crystal; symmetry; system; expt.; method; remark; result
NbTa4CrC6; P2/m; -; -; r2SCAN+rVV10; -; magnetic moment per atom 0.19 μB per atom
FeCoNi2B4; Pm; -1.5% uniaxial strain along [100]; -; PBEsol; -; V/N 7.7 Å³/atom
AgAuHf; I4mm; -; -; r2SCAN; -; elastic stiffness c44 62.39 GPa
Sn2HfSiO8; Immm; -; -; CAM-B3LYP; -; computed E_gap 7.28 eV
CS14; R-3m; -; -; HSE06+BSE; -; "binding energy of the first direct exciton 1.802 eV; EX (lowest bright state) 2.805 eV"
LaTaN2O; Fmmm; +3% uniaxial strain along [100]; -; PBEsol; -; V/N 13.1 Å³/atom
SnY2MgO6; P-6m2; on the lattice of MgSc2SnO6; -; MS2; -; computed E_gap 1.22 eV
Ni2Mn; Cmcm; -; -; MEAM (force field); not the ground state; "G_VRH 70.40 GPa; VRH-averaged elastic modulus E 186.5 GPa; νH 0.325; polycrystalline longitudinal sound velocity 5.707 km/s; polycrystalline transverse sound velocity 2.909 km/s; θD^el 430.4 K"
MnO3Cl; Cmc2_1; -; a = 7.154, b = 10.083, c = 5.009 Å (single crystal, single-crystal X-ray diffraction, on the paper's own axes); HSE06+D3; -; "lattice constant a 7.304 Å; b 10.30 Å; c 5.119 Å; mass per unit volume 2.388 g/cm^3; mean nearest-neighbour distance 1.657 Å; shortest Cl–neighbor distance in the first coordination shell 2.080 Å"
Sr4PBiS; I4mm; at 1 GPa; -; HSE06; -; "computed minimum vertical band gap 1.128 eV; orientationally averaged effective hole mass (harmonic average) 0.488 m₀"
MgVH6; R-3m; -; -; PBEsol; -; formation energy from the elements 0.25 eV/atom
Sc2GeSe; Cmcm; on the lattice of Sc2SiSe; -; r2SCAN; -; "mean nearest-neighbour distance 2.692 Å; average distance from the Ge site to its 9 nearest neighbors 2.777 Å"
AlLaSrO4; I4mm; -; -; HSE06; doubtful: it includes the strain energy of another functional's geometry; formation energy from the elements -3.31 eV/atom
Fe3CoPtNi7; Pmmm; -1% biaxial strain in the (001) plane; -; HSE12s; -; computed E_gap 0.00 eV
BiCaSe2F; P4/nmm; -; -; SevenNet-l3i5 (machine-learned potential); -; lowest zone-center optical phonon frequency (negative if imaginary) 22.12 cm-1
Al3Pu; Pm-3m; +4.5% biaxial strain in the (001) plane, other dimensions held; -; PBEsol; -; "mean density of states in a window of roughly ±0.4 eV centred on EF 1.212 states/eV per atom; maximum zone-centre vibrational frequency of the computational cell 256.8 cm-1; E(ε) − E(0) 44.18 meV per atom; ⟨σ∥⟩ (tension positive) 7.474 GPa"